Simulation summary

| Crystal | Symmetry | experiment | Functional | Result |
|---|---|---|---|---|
| monoclinic AlNbO4 | - | thermal conductivity 2 W/(m K) (polycrystal, 90.6% dense, 298 K, laser flash with DSC heat capacity) | Boltzmann equation in r2SCAN | r2SCAN BTE coherent share of κ_lat at 300 K 2.35 %; max/min LTC anisotropy at 300 K (DFT-r2SCAN + BTE) 1.44; worst-direction phonon thermal conductivity kph at 300 K (Boltzmann transport, r2SCAN) 14.72 W/m-K; mean relative phonon linewidth at 300 K (r2SCAN) 1.3 %; average lattice thermal conductivity at 300 K from the Boltzmann transport equation with r2SCAN 17.06 W/m-K |
| Sc5SbS4 | Immm | - | r2SCAN meta-GGA | G-modulus 54 GPa; Young's modulus 136 GPa |
| HfGe2 | P6222 | - | r2SCAN, from the Fermi surface | direction-averaged plasma frequency 5.28 eV |
| Ga3O3(PO4) | R3m | - | r2SCAN+rVV10 | K0 177 GPa |
| Y3ZnN | Pnma | - | r2SCAN meta-GGA | magnetic moment 0.00 Bohr magnetons per atom |
| Co2AlSi2 | P-3m1 | - | r2SCAN meta-GGA | calculated density 5.54 g/cm³; decomposition energy ΔEd (compound minus competing phases) 31 meV atom⁻¹; electronic density of states at the Fermi level N(EF) 0.28 per eV per atom |
| In2Zr3Te6 | C2/m | - | r2SCAN meta-GGA | volume 31.7 A^3/atom |
| Na3AgSn2O6 | C2/m | - | r2SCANh | computed bandgap 2.25 eV |